Simulation summary

Crystal & Space group & Functional & Result & measured \\
\hline
BaBe$_2$N$_2$ & #140 & r²SCAN & V$_{zz}$ at the Ba nucleus -17.7 ×10²¹ V/m²; asymmetry parameter of the electric field gradient at Ba 0.00; Ba quadrupolar coupling constant C$_Q$ (absolute value) 101 MHz; highest nuclear quadrupole resonance frequency of barium 50.6 MHz; V$_{zz}$ at the Be nucleus 1.26 ×10²¹ V/m²; asymmetry parameter of the electric field gradient at Be 0.11 & - \\
Mg$_3$Au$_4$Ga$_4$ & #71 & r²SCAN & V$_{zz}$ at the Ga nucleus -5.86 ×10²¹ V/m²; asymmetry parameter of the electric field gradient at Ga 0.73; Ga quadrupolar coupling constant C$_Q$ (absolute value) 24.2 MHz; highest nuclear quadrupole resonance frequency of gallium 13.1 MHz & - \\
BaCd$_2$O$_3$ & #59 & r²SCAN & V$_{zz}$ at the Ba nucleus -3.13 ×10²¹ V/m²; asymmetry parameter of the electric field gradient at Ba 0.28; Ba quadrupolar coupling constant C$_Q$ (absolute value) 17.8 MHz; highest nuclear quadrupole resonance frequency of barium 9.04 MHz; V$_{zz}$ at the Cd nucleus 7.90 ×10²¹ V/m²; asymmetry parameter of the electric field gradient at Cd 0.61 & - \\
FePS & Pmn21 & r²SCAN & V$_{zz}$ at the Fe nucleus -8.85 ×10²¹ V/m²; asymmetry parameter of the electric field gradient at Fe 0.66; V$_{zz}$ at the P nucleus 9.20 ×10²¹ V/m²; asymmetry parameter of the electric field gradient at P 0.82; V$_{zz}$ at the S nucleus 7.87 ×10²¹ V/m²; asymmetry parameter of the electric field gradient at S 0.03 & - \\
Pb$_6$MoO$_6$(BO$_3$)$_2$ & #63 & r²SCAN+rVV10 & V$_{zz}$ at the Mo nucleus 3.59 ×10²¹ V/m²; asymmetry parameter of the electric field gradient at Mo 0.30; Mo quadrupolar coupling constant C$_Q$ (absolute value) 1.91 MHz; highest nuclear quadrupole resonance frequency of molybdenum 0.562 MHz; V$_{zz}$ at the B nucleus 2.66 ×10²¹ V/m²; asymmetry parameter of the electric field gradient at B 0.10 & - \\
InBr & #63 & r²SCAN+rVV10 & V$_{zz}$ at the In nucleus -5.10 ×10²¹ V/m²; asymmetry parameter of the electric field gradient at In 0.66; In quadrupolar coupling constant C$_Q$ (absolute value) 95.2 MHz; highest nuclear quadrupole resonance frequency of indium 15.3 MHz; V$_{zz}$ at the Br nucleus 0.77 ×10²¹ V/m²; asymmetry parameter of the electric field gradient at Br 0.25 & field gradient asymmetry = 0.58 (for In, give or take 0.08, at room temperature, by solid-state NMR, on a powder), quadrupole coupling = 67 MHz (for In, for ¹¹⁵In, at room temperature, by solid-state NMR, on a powder) \\
Sr$_3$LaMn$_2$W$_2$O$_{12}$ & #1 & r²SCAN+U & V$_{zz}$ at the La nucleus -11.4 ×10²¹ V/m²; asymmetry parameter of the electric field gradient at La 0.68; La quadrupolar coupling constant C$_Q$ (absolute value) 57.0 MHz; highest nuclear quadrupole resonance frequency of lanthanum 11.6 MHz & - \\
C$_8$H$_{16}$Au$_2$N$_8$Zn & #12 & r²SCAN+rVV10 & V$_{zz}$ at the Zn nucleus 10.2 ×10²¹ V/m²; asymmetry parameter of the electric field gradient at Zn 0.19; Zn quadrupolar coupling constant C$_Q$ (absolute value) 30.2 MHz; highest nuclear quadrupole resonance frequency of zinc 8.99 MHz & - \\
RbGd(SO4)2·H2O & P21/c & r²SCAN & V$_{zz}$ at the Rb nucleus 2.32 ×10²¹ V/m²; asymmetry parameter of the electric field gradient at Rb 0.51; Rb quadrupolar coupling constant C$_Q$ (absolute value) 7.50 MHz; highest nuclear quadrupole resonance frequency of rubidium 3.91 MHz; V$_{zz}$ at the Gd nucleus -4.08 ×10²¹ V/m²; asymmetry parameter of the electric field gradient at Gd 0.88 & - \\
Nb$_2$Mn$_3$Pt & #166 & r²SCAN & V$_{zz}$ at the Nb nucleus -2.43 ×10²¹ V/m²; asymmetry parameter of the electric field gradient at Nb 0.21; Nb quadrupolar coupling constant C$_Q$ (absolute value) 18.8 MHz; highest nuclear quadrupole resonance frequency of niobium 3.13 MHz; V$_{zz}$ at the Mn nucleus -2.56 ×10²¹ V/m²; asymmetry parameter of the electric field gradient at Mn 0.22 & - \\
C$_8$H$_{14}$CuO$_{12}$ & #4 & r²SCAN+rVV10 & V$_{zz}$ at the Cu nucleus -16.7 ×10²¹ V/m²; asymmetry parameter of the electric field gradient at Cu 0.30; Cu quadrupolar coupling constant C$_Q$ (absolute value) 89.1 MHz; highest nuclear quadrupole resonance frequency of copper 45.2 MHz & - \\
Ag$_7$SiF$_{12}$ & #148 & r²SCAN & V$_{zz}$ at the Si nucleus -0.20 ×10²¹ V/m²; asymmetry parameter of the electric field gradient at Si 0.00 & - \\